Formula  Symmetry  System  lab value  Theory  Remark  Result
Mg6Pb2SSe4Te3  Fmm2  -  -  PET-OMat-S (machine-learned potential)  without LO-TO splitting  top zone-centre optical mode 331 1/cm
Cs2HKO8S2  C2/m  -  -  GGA-PBEsol  -  effective mass of electrons 0.48 m₀
ordered Ta0.5Nb0.5O2  Pmn2_1  at 20 GPa  -  MACE-MPA-0 (machine-learned potential)  -  cell volume per atom 11.1 A^3/atom
HfSi2O6  C222  at 5 GPa  -  r2SCAN meta-GGA  -  unit cell dimension a 5.097 Å; lattice parameter b 9.600 Å; c-axis length 5.906 Å; density 3.800 g/cm3; mean nearest-neighbor separation 1.634 Å
Mo5Ti3  P4/mmm  on the lattice of Ti3Co5  -  GGA-PBEsol  -  c33 735.6 GPa; c44 67.43 GPa; Poisson's ratio (Hill) 0.392; polycrystalline longitudinal sound velocity 7.563 km/s; vt (polycrystal) 3.185 km/s; θD from elastic constants 466.8 K
Al6CrTi  P4/mmm  -  -  r2SCAN meta-GGA  -  magnetic moment 0.28 μ_B/atom
C2Cl16Si6  P-1  at 4.5 GPa  -  GAM  -  calculated electronic band gap 4.62 eV
ordered In2Se0.5S0.5  R-3m  -  -  MACE-MPA-0 (machine-learned potential)  -  ΔEf -0.30 eV/atom
Cu2Se2TeTi  Imm2  -1.5% biaxial strain in the (001) plane  -  DFT-LDA  -  effective mass of electrons 0.99 m₀
ordered TiSi1.25Ge0.75  Cm  on the lattice of Zr4Si5Ge3  -  GGA-PBEsol  -  mean density of states in a window of roughly ±0.4 eV centred on EF 0.426 states/eV per atom
CoGeMn  P6_3/mmc  -  ordered moment = 2.4 μB (hexagonal Ni2In-type, for Mn, NMR)  WC  -  mean density of states in a window of roughly ±0.2 eV centred on EF 0.801 states/eV per atom; spin polarization ratio near the Fermi energy -12.14 %; largest single-site spin moment (m_max) 2.422 Bohr magnetons
Ge3In2Te6  R-3m  -  -  DFT-LDA  doubtful: it includes the strain energy of another functional's geometry  ΔEf -0.14 eV/atom
BiLiMn  P4/nmm  -  -  r2SCAN meta-GGA  not the ground state  cell volume per atom 25.1 A^3/atom
TaNbC2  P-6m2  at 5 GPa  -  r2SCAN meta-GGA  -  lowest q = 0 optical phonon frequency ν_opt (minus sign if imaginary) 159.1 1/cm
In3Pd4Y2  P-3m1  -  -  GGA-PBEsol  -  mean density of states in a window of roughly ±0.2 eV centred on EF 0.448 states/eV per atom
CMgTi2  R-3m  -  -  r2SCAN meta-GGA  -  ΔEf -0.58 eV/atom